Simulation summary

Q: What does MACE-MPA-0 (machine-learned potential) give for defect chalcopyrite CdAl2S4 (I-4, tetragonal) (4 GPa)?
A: The V/N is 21.5 Å³/atom.
In experiments on CdAl2S4 (I-4) at ambient pressure, the volume is 22.82 Å³/atom (diffraction).

Q: What does PBE+D3(BJ) give for SiZr2GeO8 (Pmm2, orthorhombic) (0.5 GPa)?
A: The V/N is 10.6 Å³/atom.